Computed values

compound  symmetry  case  functional  remark  result  experiment
SiGe7  Amm2  +1% uniaxial strain along [010]  GFN1-xTB (tight binding)  without LO-TO splitting  maximum zone-center phonon frequency (no LO-TO splitting) 309 cm-1  -
W5Mo  Cmmm  -  DFT (r2SCAN)  -  density of states within about 0.2 eV of the Fermi energy 0.431 states/eV per atom  -
MnFeNi6  P4/mmm  -3.6% biaxial strain in the (001) plane  DFT (PBEsol)  -  density of states within about 0.2 eV of the Fermi energy 0.790 states/eV per atom; spin polarization near the Fermi level -31.45 %; maximum spin magnetic moment on a single atom 3.111 μB; strain energy 28.70 meV per atom; mean in-plane stress σ_∥ (positive = tensile) -12.87 GPa  -
YLuCl6  -  2D sheet, +3% biaxial strain in its plane  DFT-LDA  -  calculated lowest direct band-gap energy E_dir 5.118 eV  -
CaMg2PBi  P3m1  +3.6% biaxial strain in the (11-20) plane, other dimensions held  WC  doubtful: the gap is so narrow that the bands may be inverted  m_h* (harmonic average over directions) 0.153 mₑ  -
AlB3N2P2  P3m1  -  GFN1-xTB (tight binding)  -  volume per atom 10.1 Å^3/atom  -
Ga4Te3Se  P3m1  +3% uniaxial strain along [0001]  PBE+D3(BJ)  doubtful  average electron effective mass 0.11 mₑ  -
Hg5S3Se2  R3m  +2% biaxial strain in the (0001) plane  Stillinger-Weber (force field)  -  strain energy 6.452 meV per atom; mean in-plane stress σ_∥ (positive = tensile) 1.941 GPa  -
GeHf5N8  Pm  -  DFT (PBE)  doubtful  average electron effective mass 0.45 mₑ  -
CoHg5O6  P3m1  -  DFT (PBEsol)  -  density of states within about 0.4 eV of the Fermi energy 0.310 states/eV per atom; spin polarization near the Fermi level -64.87 %; maximum spin magnetic moment on a single atom 2.605 μB  -
K2TaNbO6  P4/mmm  +1% biaxial strain in the (001) plane  HSE06@PBE  -  calculated energy band gap 3.43 eV  unstrained KTa0.5Nb0.5O3 (alloy): band gap = 3.6 eV
t-ZrO2  -  -1% uniaxial strain along [100]  DFT (PBEsol)  -  lowest zone-center optical phonon frequency (negative if imaginary) 101.2 cm-1; ε_∞ (isotropic average) 5.591; direction-averaged n(0) 2.365  ZrO2 (tetragonal, P42/nmc): refractive index = 2.05 (film, visible region, approximate); unstrained ZrO2 (tetragonal, P42/nmc): electronic permittivity = 4.9 (average over directions)
Bi3SbSeTe5  Cm  -  hybrid DFT (HSE06)  -  calculated lowest direct band-gap energy E_dir 0.414 eV  -
Hf2CN  R-3m  -  DFT-LDA  -  density of states within about 0.2 eV of the Fermi energy 0.228 states/eV per atom; average band velocity magnitude at E_F 8.877 10⁵ m/s  -
wurtzite CdO  -  -  B3LYP  -  calculated energy band gap 1.44 eV  CdO (Fm-3m): optical gap = 2.5 eV (direct)
InGa3N4  Amm2  -1% biaxial strain in the (010) plane  HSE06@PBE  -  calculated energy band gap 1.78 eV  InGa3N4 (alloy, P63mc): band gap = 2.55 eV (film, 105 nm, 295 K, optical transmission)